DFT results

Q: What does GGA-PBE give for TiPtSi2 (space group Pmc21)?
A: The mean atomic volume is 15.0 Å^3/atom.

Q: What does GGA-PBE give for C54 titanium disilicide (space group Fddd)?
A: The mean atomic volume is 14.2 Å^3/atom.
When it is measured, the volume is 14.14 Å³/atom (diffraction).

Q: What does PBE+D3(BJ) give for In$_{6}$SSe$_{3}$Te$_{2}$ (space group Cm)?
A: The mean atomic volume is 27.2 Å^3/atom.

Q: What does GGA-PBE give for TiNiAl$_{2}$ intermetallic (space group I4/mmm)?
A: The mean atomic volume is 14.2 Å^3/atom.

Task: estimate the MACE-MPA-0 (machine-learned potential) result for scandium indium aluminum oxide (ScInAl$_{2}$O$_{6}$) (space group R3).
Answer: mean atomic volume 10.3 Å^3/atom

Task: estimate the GGA-PBE result for Au2Ag7InSn2 (space group Amm2).
Answer: mean atomic volume 20.1 Å^3/atom

Task: estimate the GGA-PBEsol result for La7Sc (space group P-6m2).
Answer: mean atomic volume 32.9 Å^3/atom

Q: What does GGA-PBEsol give for GeSi$_{11}$ (space group P1)?
A: The mean atomic volume is 20.3 Å^3/atom.

Q: What does PET-OMat-S+D3(BJ) (machine-learned potential) give for indium aluminum arsenide (InAl$_{3}$As$_{4}$) (space group Cm)?
A: The mean atomic volume is 24.1 Å^3/atom.

Q: What does DFT-LDA give for Sc2PBr2Cl (space group Pmmm, orthorhombic)?
A: The mean atomic volume is 22.9 Å^3/atom.

Task: estimate the SevenNet-0 (machine-learned potential) result for barium hafnium zirconium oxide (Ba$_{2}$HfZrO$_{6}$) (space group P4/mmm).
Answer: mean atomic volume 15.1 Å^3/atom

Task: estimate the GGA-PBEsol result for In3Ga2P4As (space group Imm2).
Answer: mean atomic volume 23.7 Å^3/atom